First-principles data

HSE06@PBE gives indium gallium telluride (InGa5Te6) (Cm) a theoretical lowest direct band-gap energy E_dir of 1.481 eV.

TPSS gives CsNaPdI2Br4 (I-4m2) an average volume per atom of 35.4 Å^3/atom.

GGA-PBEsol gives boron-site carbon (CB) in perovskite-type ScRh3B (25% C) a density of states within about 0.4 eV of the Fermi energy of 0.490 states/eV per atom.

PET-MAD-S 1.6 (machine-learned potential) predicts that a neutral C vacancy in TaNbC2 (R-3m) (28-atom cell, from the pure elements) has an E_form of 0.41 eV.

GGA-PBEsol gives face-centered cubic Rh(110) (13.4 Å film) a density of states within about 0.2 eV of the Fermi energy of 1.509 states/eV per atom.

GGA-PBEsol predicts that the (100) surface of PbSn (Pmma) (11.8 Å film) has a surface energy per unit area of 0.52 J/m^2.

GGA-PBEsol predicts that BC8 Si(110) (9.3 Å film, hydrogen-capped) has an EA of 4.08 eV.

In the lab, TiO2 (phase not stated) shows a formation enthalpy of -944 kJ/mol (298 K). SCAN gives TiO2-II (Pbcn) (remark: doubtful: it includes the strain energy of another functional's geometry) an E_form of -3.40 eV atom⁻¹.

GGA-PBE predicts that lead-site indium (InPb) in tin lead silicide (Sn2PbSi5) (Cm) (1 in 4) has a density of states within about 0.4 eV of the Fermi energy of 0.151 states/eV per atom.

Measurements on undoped SiO2 (α-quartz, P3121) find a band gap of 8.9 eV. PW91 predicts that a neutral silicon vacancy defect (VSi) in α-cristobalite SiO2 (24-atom cell) has a theoretical largest energy gap near the Fermi level of 3.859 eV and a theoretical HOMO-LUMO gap of 1.147 eV.

GGA-PBE predicts that a neutral Mo vacancy in cubic perovskite BaMoO3 (Pm-3m) (40-atom cell, from the pure elements) (remark: doubtful) has an E_form of 1.63 eV.

GGA-PBEsol predicts that nitrogen-site boron (BN) (site 1 of 3) in ordered Zr0.2Ti0.8N (R-3m) (20% B) has a unit-cell edge length a of 3.052 Å, a length of lattice vector c of 37.72 Å, an average distance from the dopant site to its 6 nearest neighbors of 2.195 Å and a lattice volume change on a per-atom basis of 3.611 %.

HSE06 predicts that a neutral selenium-on-tellurium antisite defect (SeTe) in a sheet of Sb2Se2Te (35-atom cell) has a theoretical largest energy gap near the Fermi level of 1.087 eV and a theoretical HOMO-LUMO gap of 1.087 eV.

RPBE gives TiMoC (P3m1) (remark: doubtful: it includes the strain energy of another functional's geometry) an E_form of -0.49 eV atom⁻¹.

optB88-vdW+U gives a neutral sulfur-on-antimony antisite defect (SSb) in MnSbS3 (R-3) (30-atom cell) (remark: doubtful) a net μ_spin per cell of 0.090 Bohr magnetons and a max. atomic spin moment ms of 3.930 Bohr magnetons.

GGA-PBE gives arsenic-site selenium (SeAs) (1-fold site) in rubidium mercury arsenide (RbHg4As3) (P4/mmm) (8.33% Se) a density of states within about 0.4 eV of the Fermi energy of 0.335 states/eV per atom.

As measured, Fe0.5Ni0.5 (alloy, Fm-3m) has a saturation moment per atom of 1.69 μB (experimental value quoted from Swartzendruber et al.). GGA-PBE gives NiFe intermetallic (P4/nmm) a net magnetic moment μ of 1.54 μB per atom.

GGA-PBE predicts that MgZnH3F (Cm) has an E_form of -0.69 eV atom⁻¹.

GGA-PBEsol gives OsRuAl4 intermetallic (C2/m) a minimum interatomic distance of 2.587 Å.

TPSS predicts that yttrium nickel boride (YNi4B) (P6/mmm) (remark: doubtful: it includes the strain energy of another functional's geometry) has an E_form of -0.47 eV atom⁻¹.

GGA-PBEsol gives BiSbAs2O8 (Pm) a polycrystalline shear modulus in the Voigt-Reuss-Hill approximation of 26.38 GPa, a VRH Young's modulus of 65.10 GPa, a Poisson's ratio (Hill) of 0.234, a polycrystalline longitudinal elastic wave velocity vl of 3.643 km/s, a shear sound speed (polycrystalline) of 2.147 km/s and a Debye temperature (elastic) of 289.1 K.

PET-OMat-S (machine-learned potential) gives pyrite-type PdSe2(001) (12.5 Å film) a surface energy per unit area of 0.20 J/m^2.

PET-OMat-S (machine-learned potential) gives a neutral tellurium-on-tungsten antisite defect (TeW) (next to 6 Se) in WSeTe (P-6m2) (36-atom cell, from the pure elements) (remark: doubtful: it includes the strain energy of another functional's geometry) an E_form of 3.99 eV.

GGA-PBEsol predicts that aluminum-site zinc (ZnAl) (site 2 of 2) in gallium aluminum oxide (GaAlO3) (R3) (1 in 8) has a unit-cell edge length a of 4.924 Å, a length of lattice vector c of 13.74 Å, an average distance from the dopant site to its 6 nearest neighbors of 2.160 Å and a lattice volume change on a per-atom basis of -0.030 %.